First-principles data

When Ag3Cu5O4 in C2 is calculated with mBJ, the calculated band gap E_g is 0.76 eV.
We ran PBE on NaLaHf2O6 in I-42m, No. 121 (+2% [001] uniaxial strain, lateral dimensions fixed) and found that its calculated band gap E_g is 4.14 eV.
We ran LAK on Nb3AsP2 in Cm, No. 8 ((001) plane strained biaxially by +4.5%, remaining dimensions unchanged) and found that its calculated band gap E_g is 0.00 eV.
When AgIn in C2/m, No. 12 (+3% equibiaxial strain in (001)) is calculated with LDA (VWN), the calculated band gap E_g is 0.00 eV.
We ran PBEsol on LaSi in Cmcm, No. 63 (using the YbSi cell parameters) and found that its calculated band gap E_g is 0.00 eV. In the lab, unstrained LaSi (Pnma) shows a band gap of 0 eV (a metal, no gap).
When VZr in Pm-3m, No. 221 ([001] axis strained uniaxially by +2.4%) is calculated with PBEsol, the calculated band gap E_g is 0.00 eV.
When Hf2ZrTiO8 in P2 (+1.6% uniaxial strain along [001], other dimensions held) is calculated with HSE06, the calculated band gap E_g is 4.49 eV.
When ordered In0.75Ga0.25Se0.75S0.25 in P3m1, No. 156 (+0.5% equibiaxial strain in (0001)) is calculated with LDA (remark: doubtful: the gap is so narrow that the bands may be crossed or inverted), the calculated band gap E_g is 0.09 eV.
We ran HSE03 on TiSi2O6 in C2, No. 5 and found that its calculated band gap E_g is 5.55 eV.
We ran HSE06@PBE on GaAl2N3 in P3m1, No. 156 (P3m1 ordering, 17% unlike pairs) and found that its calculated band gap E_g is 4.29 eV. Experimentally, GaAl2N3 (alloy, P63mc) has a band gap of 4.87 eV (film, optical transmittance and reflectance).
When ordered Cd0.8Hg0.2Te in Imm2, No. 44 ([100] axis strained uniaxially by +1%) is calculated with HSE06@PBE, the calculated band gap E_g is 0.97 eV. As measured, unstrained Cd0.8Hg0.2Te (alloy, F-43m) has a band gap of 1.05 eV (300 K, optical transmission).
When MgZn2Te3 in P3m1, No. 156 is calculated with PBEsol, the calculated band gap E_g is 1.34 eV.
We ran PBE on BaK2S2 in P-3m1, No. 164 ([11-20] axis strained uniaxially by +1%) and found that its calculated band gap E_g is 2.80 eV.
We ran LDA on MgZnO2 in R3m and found that its calculated band gap E_g is 1.74 eV. As measured, Mg0.5Zn0.5O (alloy) has a band gap of 4.5 eV (film, metastable solid solution).
We ran LDA on TiV2NbO8 in Pmmm, No. 47 ([100] axis strained uniaxially by +1.6%) and found that its calculated band gap E_g is 0.00 eV.
We ran PBE0@PBE on Cd2Zn2STe3 in Cm (on the lattice of Mg2Zn2STe3) and found that its calculated band gap E_g is 2.06 eV.
When CaPbHf2O6 in Pmm2, No. 25 is calculated with PBEsol, the calculated band gap E_g is 3.22 eV.
When Mn5HgTe6 in P3m1, No. 156 is calculated with PBE, the calculated band gap E_g is 0.00 eV.
We ran PBE on CuAu-type In0.5Ga0.5P and found that its calculated band gap E_g is 0.75 eV. When In0.5Ga0.5P (phase not stated) is measured, the band gap is 1.8 eV.
When monoclinic Li2TiO3 (+2% equibiaxial strain in (100)) is calculated with PBE, the calculated band gap E_g is 3.10 eV.
We ran PBEsol on Cd3Mg3S5Te in P3m1, No. 156 and found that its calculated band gap E_g is 0.18 eV.
We ran HSE06@PBE on BP in P-6m2, No. 187 (remark: doubtful: the k-points may have missed a band edge, or a crossing of bands) and found that its calculated band gap E_g is 1.06 eV. Measurements on BP (F-43m) find a band gap of 2.0 eV (300 K).
When WMo2N3 in P-3m1, No. 164 (+2% [0001] uniaxial strain, lateral dimensions fixed) is calculated with PBE, the calculated band gap E_g is 0.00 eV.
When ordered CoNiSi0.5Ge1.5 in Pm, No. 6 ([010] axis strained uniaxially by -3%) is calculated with PBEsol, the calculated band gap E_g is 0.00 eV.